Computed values

Within PBE0@PBE, carbon replacing nitrogen (site 2 of 8) in monoclinic Ge5SiN8 (space group Pm) (1 of 16 replaced) is found to have a theoretical E_LUMO − E_HOMO of 2.429 eV, a total spin moment per cell of 1 Bohr magnetons and a highest spin magnetic moment among all atomic sites of 0.241 Bohr magnetons.
A free-standing 2D crystal of trigonal AuScSSe (space group P3m1) (1L) was studied in PBE+D3(BJ), where its cleaving energy equals 0.41 J/m^2.
Within PBEsol, a free-standing 2D crystal of tin carbide is found to have an E_vac − E_VBM of 4.63 eV.
Within MS2, a neutral missing lead atom in altaite (lead(II) telluride) (calculated in a cell of 32 atoms) (remark: doubtful: the moment doesn't fit the electron count, so bands are partly filled on this k-mesh) is found to have a total spin moment per cell of 1.111 Bohr magnetons and a highest spin magnetic moment among all atomic sites of 0.054 Bohr magnetons.
A neutral missing arsenic atom in orthorhombic Ca2AuAs (space group Immm) (32-atom supercell, -3% in-plane biaxial strain, (110)-oriented in the ordered crystal's frame) was studied in LDA, where its theoretical E_LUMO − E_HOMO equals 0.000 eV.
Within LDA, aluminum replacing nickel (site 5 of 7) in monoclinic MnFe2Pd2Ni7 (space group Pm) (7.14% Al substitution) is found to have a near-Fermi-level density of states (DOS, window half-width ≈ 0.4 eV) of 0.881 states/eV per atom, a near-EF spin polarization of -40.23 %, a total spin moment per cell of 27.17 Bohr magnetons and a highest spin magnetic moment among all atomic sites of 3.362 Bohr magnetons.
Within r2SCAN, silicon replacing aluminum in rock-salt aluminum nitride (1 of 27 replaced) is found to have a total spin moment per cell of 0.999 Bohr magnetons and a highest spin magnetic moment among all atomic sites of 0.346 Bohr magnetons.
Within PBE, the (110) face of tetragonal AgO4I (space group I-42m) (3.7 Å thick film) is found to have an average nearest-neighbour interatomic distance of 1.882 Å, a slab thickness between the outermost nuclei of 2.918 Å and a minimum interatomic distance of 1.797 Å.
Measurements on Bi2Te2S (R-3m) find a volume of 32.29 Å³/atom (diffraction). rhombohedral Bi2Te2S (space group R-3m) was studied in PBE+D3(BJ), where its volume equals 30.6 Å³/atom.
Within PBE, the (110) face of cubic TaW (space group Pm-3m) (6.9 Å thick film) is found to have a near-Fermi-level density of states (DOS, window half-width ≈ 0.2 eV) of 0.984 states/eV per atom.
The (10-10) face of rhombohedral CoPd (space group R-3m) (3.9 Å thick film) was studied in PBE, where its E_vac − EF equals 4.69 eV.
Within PBEsol, monoclinic BaSrHfZrO6 (space group Cm) is found to have a maximum zone-centre phonon frequency ω_max of the modelled cell of 800.5 cm-1 and a mixing enthalpy with respect to Imm2 BaSrHf2O6 and Imm2 BaSrZr2O6 of 0.139 meV/atom.
Experiment gives SiO2 (P3121) a band gap of 9.0 eV (quartz, approximate). Within r2SCAN, alpha-quartz silicon dioxide is found to have a theoretical VBM–CBM gap of 6.31 eV.
Within PBE+D3(BJ), a free-standing 2D crystal of 6R-tantalum(IV) sulfide (space group R3m) (2 layers thick) is found to have a near-Fermi-level density of states (DOS, window half-width ≈ 0.2 eV) of 0.597 states/eV per atom.
A (10-10) surface slab of zinc telluride (thickness: approx. 7 Å) was studied in PBEsol, where its unit-cell parameter a equals 4.278 Å, its lattice constant b equals 7.044 Å, its average nearest-neighbour interatomic distance equals 2.558 Å and its thickness between the outermost atoms equals 5.390 Å.
Within PBEsol, tellurium replacing bismuth in cubic sodium bismuthide (1 of 8 replaced) is found to have a substitution energy E_sub of -0.74 eV.
A (11-20) film of ScInN2 (about 7 Å thick) was studied in HSEsol, where its electron affinity χ equals 2.99 eV.
Within PBEsol, the (11-20) face of trigonal InGaSb2 (space group P3m1) (11.1 Å thick film) is found to have an E_vac − E_VBM of 4.67 eV.
Within MACE-MPA-0 (machine-learned potential), a neutral missing gallium atom in rhombohedral InGaS3 (space group R3c) (pure-element reservoirs, 30-atom supercell) is found to have a formation energy of 3.43 eV.
tetragonal MgBi2O6 (space group P42/mnm) was studied in SevenNet-l3i5 (machine-learned potential), where its B0 equals 113 GPa.
The (010) face of orthorhombic PdAuSn8 (space group C222) (17.7 Å thick film) was studied in RPBE (remark: doubtful: it includes the strain energy of another functional's geometry), where its specific surface energy equals 0.26 J/m^2.
Within PBE, rhombohedral Sn8Sb4Br3Cl (space group R-3m) is found to have a volumetric mass density of 5.563 g/cm³, an average nearest-neighbour interatomic distance of 3.123 Å, a unit-cell parameter a of 8.990 Å, a unit cell dimension c of 21.90 Å, an average nearest-neighbor distance around Cl (CN = 6) of 3.256 Å and an average nearest-neighbor distance around Br (CN = 6) of 3.282 Å.
Within PBE+D3(BJ), rhombohedral NbMoS4 (space group R3m) is found to have a unit-cell parameter a of 3.228 Å and a unit cell dimension c of 35.23 Å.
Within r2SCAN, a neutral missing aluminum atom in triclinic In2GaAlSb4 (space group P1) (pure-element reservoirs, 32-atom supercell) is found to have a formation energy of 2.76 eV.
The (110) face of half-Heusler NiZnSb (10.3 Å thick film) was studied in PBE (remark: doubtful), where its near-Fermi-level density of states (DOS, window half-width ≈ 0.2 eV) equals 0.407 states/eV per atom.
In the lab, HfC (cubic, Fm-3m) shows a density of 12.3 g/cm³ (293 K). Within PBEsol, orthorhombic hafnium monocarbide (space group Immm) is found to have a unit-cell parameter a of 3.256 Å, a lattice constant b of 3.257 Å, a unit cell dimension c of 4.605 Å, a volumetric mass density of 12.96 g/cm³, an average nearest-neighbour interatomic distance of 2.302 Å and an average nearest-neighbor distance around Hf (CN = 6) of 2.303 Å.
SrSnS2 (space group P21/c) was studied in r2SCAN, where its minimum interatomic distance equals 2.583 Å.
Within PBE, the (0001) surface of ilmenite-type MgSnO3 (space group R-3) (14.3 Å film) is found to have an E_vac − E_VBM of 6.10 eV.
A free-standing 2D crystal of trigonal MoSSe (space group P-3m1) (1L) was studied in r²SCAN+D3(BJ), where its theoretical smallest direct gap equals 1.698 eV.
A sheet of SrFI (space group P4/nmm) (2 layers) was studied in LDA, where its electron band mass equals 0.30 m0.
A free-standing 2D crystal of indium monotelluride was studied in PBEsol, where its E_vac − E_VBM equals 5.05 eV.
Within r²SCAN+rVV10, the (100) face of orthorhombic Hf3ZrN4 (space group Imm2) (6.3 Å thick film) is found to have an E_vac − EF of 4.12 eV.